| compound | symmetry | system | experiment | theory | remark | result |
|---|---|---|---|---|---|---|
| FeSeS | P213 | - | - | HSE06 | - | formation energy from the elements -0.32 eV atom⁻¹ |
| Ni2AuCu8 | - | (001) film, about 11 Å thick (on the ordered crystal's own axes), with Li for the outermost Cu | - | HSE06 | - | work function φ 3.14 eV |
| CdZn3S2Te2 | P3m1 | - | - | HSE06 | - | mean atomic volume 25.8 Å3/atom |
| Fe2Co2Ni (110) | I4mm | 3.5 Å thick film | - | PBEsol | - | density of states within about 0.2 eV of the Fermi energy 1.284 states/eV per atom; spin polarisation in the vicinity of the Fermi level -74.60 %; maximum site-projected spin moment 2.908 μ_B |
| SnGeSeTe | R3m | (11-20) surface, 6.3 Å film | - | PBEsol | - | computed minimum direct band gap 0.548 eV |
| CuMnZrS4 | Imma | N at the S position (next to 1 Cu, 1 Mn and 2 Zr), on 1 of 16 sublattice sites | - | HISS | - | total spin magnetic moment of the cell 15 μ_B; maximum site-projected spin moment 4.149 μ_B |
| chromium antimony trisulfide (001) | Pnma | 12.5 Å thick film | bulk CrSbS3 (Pnma): band gap = 0.9 eV (resistivity against temperature) | HSE12 | - | computed VBM–CBM gap 2.02 eV |
| HfMoCN | P31m | In substituting for Mo (3-fold site), 1 in 9 | - | PBEsol | - | density of states within about 0.4 eV of the Fermi energy 0.335 states/eV per atom |
| CaIrB (100) | C2/m | 10.4 Å thick film | - | PBEsol | - | surface energy σ 1.96 J m⁻² |
| Ti3Ru | Fm-3m | - | - | BEEF-vdW | - | total magnetic moment per atom 0.60 μB/atom |
| ZnGeAs2 | P-4m2 | Ga substituting for Ge, 1 in 8 | - | HSE06 | doubtful | density of states within about 0.4 eV of the Fermi energy 0.187 states/eV per atom |
| YSc3In2N6 | P3m1 | S at the N position (site 1 of 6), on 1 of 24 sublattice sites | - | LDA | doubtful: it includes the strain energy of another functional's geometry | energy of substitution 0.86 eV |